First-principles data

HSE run on tetragonal Ga4Pb4GeS12 in P-42_1c, tetragonal finished: theoretical band gap = 3.21 eV [expt.: band gap = 2.35 eV (tetragonal, approximate)]
HSE06+D3 run on rhombohedral gallium(II) sulfide in R-3m, rhombohedral finished: theoretical band gap = 2.58 eV [expt.: GaS (3-layer polytype, R-3m): band gap = 2.55 eV (film, room-temperature photoluminescence)]
r²SCAN run on tetragonal VTaSi2As2 in P4mm, tetragonal, (110) plane strained biaxially by +3.6%, remaining dimensions unchanged finished: density of states within about 0.2 eV of the Fermi level = 0.249 states/eV per atom, energy relative to the unstrained cell = 45.65 meV/atom, mean in-plane stress, positive in tension = 12.04 GPa
HSE run on rhombohedral Y3C2 in R-3m, rhombohedral finished: theoretical band gap = 0.00 eV
GGA-PBEsol run on orthorhombic Al4Ru5Ti3 in Pmm2, orthorhombic finished: formation energy = -0.62 eV per atom
r²SCAN run on tetragonal BiGd4SbS4 in P4/mmm, tetragonal finished: net magnetic moment = 2.75 μB per atom
PET-OMat-S (machine-learned potential) run on orthorhombic Mo4TaCo in Cmmm, orthorhombic finished: shear modulus (Hill average) = 81.33 GPa, Young's modulus (Hill average) = 216.4 GPa, Poisson's ratio (Hill average) = 0.331, longitudinal speed of sound in a polycrystal = 5.370 km/s, transverse speed of sound in a polycrystal = 2.701 km/s, elastic Debye temperature = 361.8 K
WC run on rhombohedral ZnCo2RuSc4 in R-3m, rhombohedral finished: density of states within about 0.2 eV of the Fermi level = 0.609 states/eV per atom
TM run on trigonal Zn3Be3Se4Te2 in P3m1, trigonal (remark: doubtful) finished: mean electron effective mass = 0.19 electron masses
GGA-PBEsol run on orthorhombic selenium dioxide in Fdd2, orthorhombic finished: volume = 13.9 Å³ per atom [expt.: SeO2 (P42/mbc): volume = 14.65 Å³/atom (173 K, diffraction)]
HSE run on rhombohedral Zn3HgBe3Se7 in R3m, rhombohedral, at the lattice parameters of Be3HgZn3S7 finished: theoretical band gap = 2.02 eV
SevenNet-0 (machine-learned potential) run on tetragonal Ni4CoMn3 in I4/mmm, tetragonal (remark: doubtful: it relaxed to a cell whose proportions differ from the given one's by over 8%) finished: elastic constant C44 = 64.63 GPa, Poisson's ratio (Hill average) = 0.366, longitudinal speed of sound in a polycrystal = 4.602 km/s, transverse speed of sound in a polycrystal = 2.118 km/s, elastic Debye temperature = 311.8 K
HSE06+D3 run on C18H16Cl2N4Pd in P-1 finished: theoretical band gap = 4.18 eV
r²SCAN run on orthorhombic Cd3SiO in Imma, orthorhombic finished: volume = 18.9 Å³ per atom
HSE run on tetragonal Cu2BeGeS4 in I-4, tetragonal finished: density = 4.042 g/cm³, mean distance to the nearest neighbour = 2.178 Å, lattice constant a = 5.247 Å, lattice constant c = 10.06 Å, mean distance from the S site to its 4 nearest neighbours = 2.244 Å
GGA-PBEsol run on Pd9Ni2S in P4/mmm finished: volume = 14.0 Å³ per atom
N12 run on Ga2Al3P5 in Cm, +1.5% uniaxial strain along [100], other dimensions held finished: onset of strong absorption (10 per μm) = 3.063 eV, reflectance at 589 nm = 29.29 %, refractive index at 589 nm = 3.359, extinction coefficient at 589 nm = 0.001, refractive index at 193 nm = 1.271, extinction coefficient at 193 nm = 2.769
r²SCAN run on tetragonal Cd2Mg2CsAs3 in P-4m2, tetragonal finished: volume = 27.5 Å³ per atom
GGA-PBEsol run on orthorhombic InAuSr2 in Amm2, orthorhombic finished: transverse speed of sound in a polycrystal = 1.393 km/s, elastic Debye temperature = 147.4 K
mBEEF run on C6H5NO2 in P-1, at 2 GPa finished: theoretical smallest direct gap = 3.495 eV
OFR2 run on tetragonal IrFe5 in P4/mmm, tetragonal finished: volume = 11.8 Å³ per atom
PET-OMat-S (machine-learned potential) run on rhombohedral Ir3Sc4 in R-3m, rhombohedral finished: shear modulus (Hill average) = 45.21 GPa, Young's modulus (Hill average) = 121.3 GPa, elastic constant C11 = 189.5 GPa, elastic constant C12 = 95.87 GPa, elastic constant C13 = 102.8 GPa, elastic constant C33 = 166.0 GPa
MGGAC run on Ba4N2HCl in R-3m finished: hole mass (harmonic mean over directions) = 1.823 m_e
AM05 run on CsGeBiBr6 in P312 (remark: doubtful: it includes the strain energy of another functional's geometry) finished: formation energy = -1.01 eV per atom